{"formula": "Li5PO", "sg": "Cmc21, orthorhombic", "xc": "the RPA on the volume (on PBEsol's orbitals)", "equilibrium volume V0 within the random phase approximation (RPA) [Å3/atom]": 11.58}
{"formula": "tetragonal yttrium oxychloride", "xc": "the RPA on the volume (on PBE's orbitals)", "equilibrium volume V0 within the random phase approximation (RPA) [Å3/atom]": 16.54, "experiment": "volume = 16.75 Å³/atom (diffraction)"}
{"formula": "Na3PaF8", "sg": "I4/mmm", "xc": "the RPA on the volume (on PBEsol's orbitals)", "equilibrium volume V0 within the random phase approximation (RPA) [Å3/atom]": 13.35, "experiment": "volume = 13.79 Å³/atom (diffraction)"}
{"formula": "TlLiO2", "sg": "I41/amd, tetragonal", "xc": "the RPA on the volume (on PBEsol's orbitals)", "equilibrium volume V0 within the random phase approximation (RPA) [Å3/atom]": 11.93}
{"formula": "CsSb2S4", "sg": "P-1, triclinic", "xc": "the RPA on the volume (on PBEsol's orbitals)", "equilibrium volume V0 within the random phase approximation (RPA) [Å3/atom]": 28.06}
{"formula": "4H-silicon carbide", "sg": "P63mc, hexagonal", "xc": "the RPA on the volume (on PBEsol's orbitals)", "equilibrium volume V0 within the random phase approximation (RPA) [Å3/atom]": 10.44, "experiment": "SiC (R3m): volume = 10.35 Å³/atom (diffraction)"}
{"formula": "KPbBr3 (potassium lead tribromide)", "sg": "Cmcm, orthorhombic", "xc": "the RPA on the volume (on PBEsol's orbitals)", "equilibrium volume V0 within the random phase approximation (RPA) [Å3/atom]": 33.90}
{"formula": "Ti2ScNaO6", "sg": "Pmc21, orthorhombic", "xc": "the RPA on the volume (on PBEsol's orbitals)", "equilibrium volume V0 within the random phase approximation (RPA) [Å3/atom]": 10.47}
{"formula": "Na2O2 (sodium peroxide)", "sg": "P-62m, hexagonal", "xc": "the RPA on the volume (on PBEsol's orbitals)", "equilibrium volume V0 within the random phase approximation (RPA) [Å3/atom]": 12.35, "experiment": "volume = 12.48 Å³/atom (diffraction)"}
{"formula": "InKI4", "sg": "I-42m, tetragonal", "xc": "the RPA on the volume (on PBEsol's orbitals)", "equilibrium volume V0 within the random phase approximation (RPA) [Å3/atom]": 46.56}
{"formula": "BiCaLi", "sg": "Pnma, orthorhombic", "xc": "the RPA on the volume (on PBEsol's orbitals)", "equilibrium volume V0 within the random phase approximation (RPA) [Å3/atom]": 25.60}
{"formula": "MoBeZn2N4", "sg": "I-4, tetragonal", "xc": "the RPA on the volume (on PBEsol's orbitals)", "equilibrium volume V0 within the random phase approximation (RPA) [Å3/atom]": 11.00}
{"formula": "Na2TiTeO6", "sg": "R3", "xc": "the RPA on the volume (on PBEsol's orbitals)", "equilibrium volume V0 within the random phase approximation (RPA) [Å3/atom]": 12.42}
{"formula": "TlCl", "sg": "Pm-3m", "xc": "the RPA on the volume (on PBEsol's orbitals)", "equilibrium volume V0 within the random phase approximation (RPA) [Å3/atom]": 27.95, "experiment": "volume = 29.68 Å³/atom (diffraction)"}
{"formula": "TiLi3RbO4", "sg": "P-1, triclinic", "xc": "the RPA on the volume (on PBEsol's orbitals)", "equilibrium volume V0 within the random phase approximation (RPA) [Å3/atom]": 11.37}
{"formula": "CsBr2F", "sg": "P4/mmm, tetragonal", "xc": "the RPA on the volume (on PBEsol's orbitals)", "equilibrium volume V0 within the random phase approximation (RPA) [Å3/atom]": 32.57}
{"formula": "MgY2F8", "sg": "C2/m, monoclinic", "xc": "the RPA on the volume (on PBEsol's orbitals)", "equilibrium volume V0 within the random phase approximation (RPA) [Å3/atom]": 13.11}
{"formula": "Cs2PdBr4 (cesium tetrabromopalladate(II))", "sg": "P4/mmm, tetragonal", "xc": "the RPA on the volume (on PBEsol's orbitals)", "equilibrium volume V0 within the random phase approximation (RPA) [Å3/atom]": 40.86}
{"formula": "Co2ZnNa2O5", "sg": "C2/m, monoclinic", "xc": "the RPA on the volume (on PBEsol's orbitals)", "equilibrium volume V0 within the random phase approximation (RPA) [Å3/atom]": 9.60}
{"formula": "ZnNa2GeO4", "sg": "Pc, monoclinic", "xc": "the RPA on the volume (on PBEsol's orbitals)", "equilibrium volume V0 within the random phase approximation (RPA) [Å3/atom]": 13.33, "experiment": "volume = 13.26 Å³/atom (diffraction)"}
{"formula": "ZrLi2TeO6", "sg": "R3, rhombohedral", "xc": "the RPA on the volume (on PBEsol's orbitals)", "equilibrium volume V0 within the random phase approximation (RPA) [Å3/atom]": 10.70, "experiment": "volume = 10.70 Å³/atom (diffraction)"}
{"formula": "Cd3AsAt3", "sg": "Pm, monoclinic", "xc": "the RPA on the volume (on PBEsol's orbitals)", "equilibrium volume V0 within the random phase approximation (RPA) [Å3/atom]": 37.86}